Calculated properties

## rutile SnO2 (P42/mnm)
PBE results
remark: doubtful: it includes the strain energy of another functional's geometry
energy of formation: -1.64 eV/atom
experimental value: formation enthalpy -138.8 kcal/mol (rutile)

## InAl3N2P2 (Pm)
LDA results
remark: doubtful: it includes the strain energy of another functional's geometry
energy of formation: -0.70 eV/atom

## tetragonal In5PAs4 (I-4m2, No. 119)
MACE-MPA-0 (machine-learned potential) results
energy of formation: -0.24 eV/atom

## orthorhombic SnNiCuPd (Pmm2, No. 25)
PBE results
remark: doubtful: it includes the strain energy of another functional's geometry
energy of formation: -0.18 eV/atom

## tetragonal RbCs2Cl3 (I4/mmm, No. 139)
PBE results
energy of formation: -2.00 eV/atom

## monoclinic NiTiSi4 (P2/c, No. 13)
PW91 results
remark: doubtful: it includes the strain energy of another functional's geometry
energy of formation: -0.23 eV/atom

## rhombohedral Ga2YScN4 (R3m, No. 160)
optB88-vdW results
remark: doubtful: it includes the strain energy of another functional's geometry
energy of formation: -1.21 eV/atom

## PbSi3C2Ge2 (P3m1)
SevenNet-l3i5 (machine-learned potential) results
remark: doubtful: it includes the strain energy of another functional's geometry
energy of formation: 0.19 eV/atom

## trigonal Sc2YLaO6 (P-3m1, No. 164)
LDA results
remark: doubtful: it includes the strain energy of another functional's geometry
energy of formation: -3.79 eV/atom

## WVCN (I-4m2)
PET-OMat-S (machine-learned potential) results
energy of formation: -0.32 eV/atom

## Cd3P2 (Pn-3m)
r²SCAN results
energy of formation: 0.07 eV/atom
experimental value: Cd3P2 (P42/nmc): formation enthalpy -120 kJ/mol (298 K, thermochemical tables)

## tetragonal Ag5V4 (I4/mmm, No. 139)
PET-MAD-S 1.6 (machine-learned potential) results
energy of formation: 0.23 eV/atom

## Ti3Ta3C4Si2 (P3m1)
AM05 results
remark: doubtful: it includes the strain energy of another functional's geometry
energy of formation: -0.81 eV/atom

## hexagonal GaInLa (P-6m2, No. 187)
SevenNet-0 (machine-learned potential) results
energy of formation: -0.56 eV/atom

## As2Sb2SeTe5 (Cm)
PBE+D3(BJ) results
energy of formation: -0.05 eV/atom

## Sr3Hg (Fm-3m)
PET-OMAD-S (machine-learned potential) results
energy of formation: -0.10 eV/atom

## Nb2CoNi (Pmmm)
PBE results
energy of formation: -0.11 eV/atom

## hexagonal Zn2SSe (P6_3mc, No. 186)
LAK results
remark: doubtful: it includes the strain energy of another functional's geometry
energy of formation: -0.98 eV/atom

## monoclinic PtVTe4 (P2/m, No. 10)
r2SCAN+rVV10 results
remark: doubtful: it includes the strain energy of another functional's geometry
energy of formation: -0.39 eV/atom

## PbSiC2 (P3m1), P3m1 order with 25% unlike pairs
PBE results
energy of formation: 0.86 eV/atom

## SnGeN2 (R3m)
LDA results
remark: doubtful: it relaxed to a cell whose proportions differ from the given one's by over 8%
energy of formation: -0.10 eV/atom

## trigonal Al4Hf8CN3 (P-3m1, No. 164)
PET-OMat-S (machine-learned potential) results
energy of formation: -1.01 eV/atom

## monoclinic Ni3PdGeSi3 (Pm, No. 6)
PBEsol results
energy of formation: -0.53 eV/atom

## hexagonal Ag2Mg (P6_3/mmc, No. 194)
PET-OMat-S (machine-learned potential) results
energy of formation: -0.09 eV/atom